Simulation summary

As measured, YbTe (Fm-3m) has a zone-centre LO phonon of 145 cm⁻¹ (IR). According to vdW-DF2, YbTe in Fm-3m (remark: the same as its TO mode, since it is a metal in this method) has a LO phonon frequency at Γ of 92.9 cm⁻¹.
When RbCuZrSe3 (Cmcm) is measured, the band gap is 0.95 eV (diffuse reflectance). According to DFT-HSE06, RbCuZrSe3 in #63 (after r2SCAN+rVV10 structural relaxation) has a calculated bandgap energy of 1.00 eV.
According to DFT-r2SCAN, sulfate of potash in #62 has a stiffness matrix element C33 of 60.6 GPa, a stiffness matrix element C44 of 14.0 GPa and a stiffness matrix element C66 of 20.6 GPa.
As measured, CaSe (Fm-3m) has a formation enthalpy of -368.2 kJ/mol (single crystal, 298 K). At the DFT-r2SCAN level, NaCl-type calcium monoselenide shows a ΔH_f of -2.32 eV/atom.
When PtSn (P63/mmc) is measured, a = 4.11 Å (NiAs type). According to DFT-r2SCAN, NiAs-type PtSn has a lattice parameter a of 4.140 angstrom and a cell length c of 5.474 angstrom.
In experiments on CdSc2S4 (Fd-3m), the optical gap is 2.3 eV (spinel, optical absorption). At the G0W0 from PBE level, CdSc2S4 thiospinel (with r2SCAN cell and atomic positions) shows a calculated bandgap energy of 2.28 eV.
Experiment gives Ni3TeO6 (R3) a formation enthalpy of -1265 kJ/mol (powder, 298 K, transpiration vapour pressure). At the DFT-PBEsol level, Ni3TeO6 in R3 shows a ΔH_f of -0.85 eV/atom.
Experiment gives CaWO4 (I41/a) a = 5.257, c = 11.372 Å (scheelite). At the SCAN level, scheelite-type calcium tungsten oxide shows a lattice parameter a of 5.229 angstrom and a cell length c of 11.301 angstrom.